Simulation summary

A neutral Al-on-P antisite (site 3 of 6) in In3GaAl2P6 in Pm (24-atom cell) was studied in r²SCAN, where its mean radial shift ⟨Δr⟩ of the defect's first neighbours (negative if inward) equals 0.129 Å and its largest displacement of a host atom equals 0.224 Å.
orthorhombic intermetallic La<sub>2</sub>Cu<sub>3</sub>Pd<sub>3</sub>Ni<sub>4</sub> in #65 was studied in vdW-DF-C09 (remark: doubtful: it includes the strain energy of another functional's geometry), where its mixing energy relative to LaPd<sub>3</sub>Ni<sub>2</sub> and LaCu<sub>3</sub>Ni<sub>2</sub> in the P6/mmm structure equals -17.00 meV/atom.
tetragonal Zn<sub>3</sub>Se<sub>2</sub>Te in #119 was studied in HSE06, where its calculated widest DOS gap near the Fermi level E<sub>F</sub> equals 2.058 eV and its calculated ε(lowest unoccupied) − ε(highest occupied) equals 2.058 eV.
An Er-on-Sn substitution (site 1 of 3) in monoclinic ordered Sn<sub>0.375</sub>Si<sub>0.625</sub> in #6 (on 1 of 12 sublattice sites) was studied in HISS (remark: doubtful), where its total spin moment m<sub>s</sub> of the cell equals 2.75 Bohr magnetons and its maximum atom-resolved spin moment equals 2.975 Bohr magnetons.
Within r²SCAN+SOC, a Cd-on-Al substitution in rhombohedral intermetallic MgLaPt<sub>4</sub>Al<sub>2</sub> in #166 (on 1 of 8 sublattice sites) (remark: doubtful: it includes the strain energy of another functional's geometry) is found to have a substitution energy of 1.62 eV.
Within GGA-PBEsol, monoclinic Mg<sub>2</sub>ZnV<sub>2</sub>O<sub>8</sub> (magnesium zinc vanadium oxide) in #12 is found to have a total (electronic + ionic) dielectric constant of 10.7.
Within TM, tetragonal intermetallic YScAuAg (110) in #99 (9.7 Å slab) is found to have a workfunction of 3.48 eV.
An Al-on-Te substitution (site 1 of 5) in rhombohedral Ga<sub>7</sub>Te<sub>10</sub> (gallium telluride) in #155 (on 1 of 20 sublattice sites) was studied in GGA-PBEsol, where its lattice constant a equals 14.19 Å, its c equals 17.43 Å, its mean dopant-site bond length (CN = 3) equals 2.533 Å and its change in average atomic volume equals -3.152 %.
InAl2NAs2 in P1 was studied in HSE06, where its N(E) within ~0.4 eV of E<sub>F</sub> equals 0.038 states/eV per atom.
Within HSE12, the (001) surface plane of tetragonal BiNbO<sub>4</sub> (bismuth orthoniobate) in #88 (8.4 Å slab) (remark: doubtful: it includes the strain energy of another functional's geometry) is found to have a specific surface energy of 0.54 J m⁻².
tetragonal ordered Mg<sub>0.25</sub>Zn<sub>0.75</sub>S in #121 was studied in HSE06, where its calculated widest DOS gap near the Fermi level E<sub>F</sub> equals 3.634 eV and its calculated ε(lowest unoccupied) − ε(highest occupied) equals 3.634 eV. Experimentally, Mg0.25Zn0.75S (alloy, P63mc) has a band gap of 3.95 eV (film, 300 K, optical transmission).
Within DSH, a Cd-on-Si substitution in hafnon (hafnium(IV) silicate) (on 1 of 6 sublattice sites) is found to have a calculated ε(lowest unoccupied) − ε(highest occupied) of 4.157 eV, a total spin moment m<sub>s</sub> of the cell of 2 Bohr magnetons and a maximum atom-resolved spin moment of 0.565 Bohr magnetons.